Calculated properties

monoclinic GaBr₂I (C2/m, no. 12), P = 6 GPa | HLE16 | electron band mass: 2.98 m_0
trigonal MoSrTeO₆ (P312, no. 149), using the SrMnTeO₆ cell parameters | r2SCAN meta-GGA | second-order elastic constant C33: 145.8 GPa | second-order elastic constant C44: 50.17 GPa | Poisson's ratio (Hill): 0.393 | polycrystalline longitudinal elastic wave velocity vl: 5.739 km/s | transverse acoustic velocity vT in polycrystalline form: 2.411 km/s | ΘD (elastic): 341.4 K
triclinic C₂₀H₁₄N₄ (P1̄, no. 2), P = 1.5 GPa | vdW-DF2 (remark: doubtful) | reciprocal of the direction-averaged inverse hole effective mass: 1.930 m_0
MnRh5Ag2 (I4/mmm) | MACE-MPA-0 (machine-learned potential) (remark: not the ground state) | second-order elastic constant C44: 80.09 GPa | Poisson's ratio (Hill): 0.311 | polycrystalline longitudinal elastic wave velocity vl: 4.812 km/s | transverse acoustic velocity vT in polycrystalline form: 2.523 km/s | ΘD (elastic): 340.9 K
tetragonal rubidium silver carbide (RbAgC₂) (P4₂/mmc, no. 131) | DFT (PBEsol) | formation energy from the elements: 0.4 eV atom⁻¹
orthorhombic Ga₄InP₂As₃ (Imm2, no. 44), -4.5% biaxial strain in (001), no Poisson relaxation | HSE06 hybrid DFT | calculated E_gap: 1.7 eV
tetragonal GaSe (gallium selenide) (I4/mmm, no. 139) | r2SCAN meta-GGA | volume per atom: 20 Å^3/atom [measured: GaSe (P63/mmc): volume = 24.24 Å³/atom (diffraction)]
monoclinic Ru-Ni-Al compound Ru₃Ni₂Al₅ (P2/m, no. 10), -0.75% (001) biaxial strain | MACE-MPA-0 (machine-learned potential) | elastic strain energy: 1.565 meV/atom | average in-plane stress (tensile positive): -2.591 GPa
orthorhombic sodium calcium bismuth oxide (NaCa₂BiO₅) (Immm, no. 71) | DFT-LDA (remark: doubtful: it includes the strain energy of another functional's geometry) | formation energy from the elements: -2.0 eV atom⁻¹
orthorhombic AgSbO₂ (Pma2, no. 28) | PBE0-1/3 | median optical excitation energy: 7.808 eV
Zr4RuCo (I422) | PET-OMat-S (machine-learned potential) | formation energy from the elements: -0.3 eV atom⁻¹
monoclinic copper cadmium aluminum selenide (CuCdAlSe₃) (Cm, no. 8) | SOGGA11-X | calculated Eg^dir: 3.281 eV
tetragonal cesium gold hydride (Cs₂AuH₅) (I4mm, no. 107) | TASK | electron band mass: 0.96 m_0
rutile niobium dioxide (P4₂/mnm, no. 136) | DFT-LDA (remark: doubtful: it includes the strain energy of another functional's geometry) | energy difference ΔE with respect to the I41/a phase: 28.98 meV/atom
tetragonal indium copper bismuth antimonide (In₂Cu₂BiSb) (P4̄m2, no. 115), P = 2 GPa | HSE06 hybrid DFT | calculated E_gap: 0.0 eV
rhombohedral Ge₃H₁₂AlN (R3m, no. 160) | rVV10 | softest optical mode frequency at q = 0 (negative if unstable): -50.84 cm-1
orthorhombic magnesium mercury selenide (MgHg₃Se₄) (Pmm2, no. 25) | r2SCAN meta-GGA | ρ_calc: 6.801 g/cm3 | ⟨dNN⟩: 2.627 angstrom
monoclinic In₂ScSiS₂ (C2/c, no. 15), P = 2 GPa | BEEF-vdW | volume per atom: 22 Å^3/atom
tetragonal Ta-Ni-Al compound TaNi₄Al₅ (P4/mmm, no. 123), +1.5% (001) biaxial strain | rMS-RPBEl (remark: doubtful) | elastic strain energy: 3.405 meV/atom
Mn3FeHg2Al2 (Fmmm) | r2SCAN meta-GGA (remark: doubtful) | formation energy from the elements: 0.0 eV atom⁻¹
tetragonal Fe-Pt-Ni compound Fe₅PtNi₂ (I4/mmm, no. 139) | PET-OMat-S (machine-learned potential) | formation energy from the elements: -0.1 eV atom⁻¹
orthorhombic Nd-Ni-Cu compound NdNi₄Cu (Cmmm, no. 65), +1.5% biaxial strain in (001), no Poisson relaxation | DFT (PBEsol) (remark: doubtful: the cells may be in different spin or electronic states, so their differences needn't come from the stated change) | shortest Nd–neighbor distance in the first coordination shell: 2.788 angstrom
monoclinic C₁₈H₁₀Cl₂O₂Se₂ (P2₁/c, no. 14) | DFT-LDA (remark: doubtful: it includes the strain energy of another functional's geometry) | formation energy from the elements: -0.1 eV atom⁻¹
orthorhombic Mn-Fe-Pt-Co compound MnFe₅PtCo (Amm2, no. 38), P = 2.5 GPa | r2SCAN meta-GGA | magnetic moment: 2.4 μB/atom